First-principles data

According to SCAN, Ca2AlSi [Amm2] has a formation energy of -0.45 eV/atom.
According to EAM (force field), Pt8PdAu3 [C2/m] has a transverse speed of sound in a polycrystal of 1.454 km/s and an elastic Debye temperature of 196.8 K.
According to r2SCAN-L, titanium(III) nitride [R3m] has a volume of 9.7 Å³/atom. Experiment gives TiN (Fm-3m) a volume of 9.49 Å³/atom (diffraction).
According to BEEF-vdW, WSn3S5Se3 [Pm] (remark: doubtful: it relaxed to a cell whose proportions differ from the given one's by over 8%) has a volume of 26.4 Å³/atom.
At the GFN1-xTB (tight binding) level, IrRh7 [Fm-3m] shows a bulk modulus of 197 GPa.
According to r2SCAN+SOC, Mo2Ru2CoIrSi6 [Fmm2] has a volume of 15.1 Å³/atom.
According to r²SCAN, Sn4SSe3 [Pmmm] (on the lattice of Pb4SSe3) has a lowest optical phonon at the zone centre (negative if imaginary) of -130.8 cm⁻¹.
According to LAK, ScTiAl4 [F-43m] (with the lattice vectors of ScHfAl4) has a density of states within about 0.2 eV of the Fermi level of 0.451 states/eV per atom.
According to evGW@r2SCAN, SiSSe [Ima2] (under an applied pressure of 4 GPa) has a computed smallest direct gap of 4.236 eV.
At the r²SCAN level, B5P3Sb2 [R3m] shows a volume of 14.2 Å³/atom.
According to GGA-PBEsol, KGaGe [P6_3/mmc] (with the lattice vectors of KGaSi) has a lowest optical phonon at the zone centre (negative if imaginary) of 43.36 cm⁻¹.
At the SevenNet-l3i5+D3(BJ) (machine-learned potential) level, CsRbSb2F8 [C2] (remark: doubtful: it relaxed to a cell whose proportions differ from the given one's by over 8%) shows a bulk modulus of 14 GPa.
At the HSE level, Rb2K2BeAsP [R3m] shows a volume of 35.7 Å³/atom.
At the HISS level, ZnAlGaSe2STe [P1] shows a transverse speed of sound in a polycrystal of 2.443 km/s and an elastic Debye temperature of 276.4 K.
According to LDA, Rb3BiSe4 [I-43m] has a mean electron effective mass of 0.46 m_e.
According to HISS, Ca4MgTe5 [Immm] has a computed band gap of 2.72 eV.
According to r²SCAN, NbTa2W3 [Amm2] has a volume of 16.8 Å³/atom.
According to GGA-PBEsol, stannic sulfide [Fd-3m] (ε_[001] = -3.6%, uniaxial) has a lowest optical phonon at the zone centre (negative if imaginary) of 55.04 cm⁻¹.
At the LDA level, copper germanium selenide [P31m] shows a density of states within about 0.4 eV of the Fermi level of 0.440 states/eV per atom and an energy relative to the Imm2 structure of 74.95 meV/atom.
At the r2SCAN+rVV10 level, β-NiMn (+4.5% [111] uniaxial strain, lateral dimensions fixed) shows a density of states within about 0.2 eV of the Fermi level of 0.508 states/eV per atom, a mean Fermi velocity of 4.341 10⁵ m/s, a spin polarisation near the Fermi level of -36.87 %, a largest spin moment on one atom of 3.909 μB, an energy relative to the unstrained cell of 22.94 meV/atom and a uniaxial stress, positive in tension of 12.47 GPa.
At the r²SCAN level, distrontium copper trioxide [Immm] (+2% (010) biaxial strain, out-of-plane dimension fixed) (remark: without LO-TO splitting) shows a highest zone-center phonon frequency of 520 cm-1.
According to PBEsol+U+SOC, BaSrMnWO6 [F-43m] has a net magnetic moment of 0.50 μB/atom.
According to EAM (force field), Ta4Pd [Fmmm] (remark: doubtful: it relaxed to a cell whose proportions differ from the given one's by over 8%; without LO-TO splitting) has a highest zone-center phonon frequency of 166 cm-1.
At the LDA level, C4SiGe5 [Cm] shows a formation energy of 0.56 eV/atom.